DFT results

compound, symmetry, system, experimental value, theory, remark, result
AlBiS2, P2/c, -, -, PET-OMat-S (machine-learned potential), -, volume 22.4 Å³/atom
In4 Sr1, "I4/mmm, tetragonal", -, -, PET-MAD-S 1.6 (machine-learned potential), -, volume 29.0 Å³/atom
In2 Nb5 V1, "I4/mmm, tetragonal", -, -, HSE06, without LO-TO splitting, highest zone-center phonon frequency 254 cm-1
ZrMoN, P4/nmm, at 16 GPa, -, HSE06, without LO-TO splitting, highest zone-center phonon frequency 622 cm-1
Cr1 Mn3 Mo2, "R-3m, rhombohedral", +0.5% (0001) biaxial strain, -, PBEsol, without LO-TO splitting, highest zone-center phonon frequency 357 cm-1
Be1 Cd2 Se3, "P3m1, trigonal", -, -, r²SCAN, without LO-TO splitting, highest zone-center phonon frequency 547 cm-1
SnGeCO6, P312, -, -, HSE06, -, calculated band gap 2.90 eV
Cr1 Mn2 Ru1, "Fm-3m, cubic", -, -, RPA@PBEsol, doubtful: it includes the strain energy of another functional's geometry, formation energy 0.01 eV/atom
Ag1 Ca1 Cl1 Se1, "R-3m, rhombohedral", -1.5% (0001) biaxial strain, -, mBJ, -, calculated band gap 2.76 eV
B2 Co2 Ta1, "I4/mmm, tetragonal", -1.5% (110) biaxial strain, -, HSE06, -, volume 9.2 Å³/atom
Ba1 Ni3, "R-3m, rhombohedral", "ε_[0001] = -1%, uniaxial", -, PET-OMat-S (machine-learned potential), without LO-TO splitting, highest zone-center phonon frequency 254 cm-1
caesium niobate, "R3m, rhombohedral", -, -, HSE06, -, calculated band gap 4.83 eV
Sc4Au4Sn3Ge, P-43m, -, -, r²SCAN, doubtful: the gap is so narrow that the bands may be inverted, hole mass (harmonic mean over directions) 0.287 m_e
Pd2GaAl2, C2/m, -, -, LDA, -, density of states within about 0.4 eV of the Fermi level 0.247 states/eV per atom
barium yttrium oxide, "Fd-3m, cubic", "+2.25% (110) biaxial strain, out-of-plane dimension fixed", -, r²SCAN, -, "energy relative to the unstrained cell 12.69 meV/atom; mean in-plane stress, positive in tension 5.208 GPa"
KLi2PS4, I-42m, on the lattice of KLi2AsS4, -, AK13, -, mean electronic relative permittivity 3.188; long-wavelength refractive index (mean over directions) 1.786; birefringence (extraordinary less ordinary index) 0.000
Ga2TeSe, R3m, +1.5% biaxial strain in the (0001) plane, "GaTe0.5Se0.5 (alloy, monoclinic, C2/m): band gap = 1.8 eV (nanostructure, photoluminescence)", LDA, -, calculated smallest direct gap 0.227 eV
Cl6 K2 Si1, "Fm-3m, cubic", -, -, WC, doubtful, hole mass (harmonic mean over directions) 1.366 m_e
Ni2 Sc3 Zn1, "P4/mmm, tetragonal", +1.2% (100) biaxial strain, -, PET-OMat-S (machine-learned potential), -, lowest optical phonon at the zone centre (negative if imaginary) 87.93 cm⁻¹
B1 Ga5 In1 P7, "R3m, rhombohedral", -, -, HSE12s, -, mean electron effective mass 0.23 m_e
Ca1 N1 Nb1 O2, "P4mm, tetragonal", -, -, HSE06, -, calculated smallest direct gap 3.426 eV
Li1 Rh2 Zr1, "P4/mmm, tetragonal", -, -, vdW-DF-cx, -, density of states within about 0.2 eV of the Fermi level 0.442 states/eV per atom; mean Fermi velocity 5.107 10⁵ m/s
Al1 Ca1 Rh1, "P-62m, hexagonal", -, -, r2SCAN+SOC, -, volume 19.0 Å³/atom
MgCd2Hg2Se5, I-4m2, -1.2% uniaxial strain along [110], -, PBEsol, -, lowest optical phonon at the zone centre (negative if imaginary) 19.74 cm⁻¹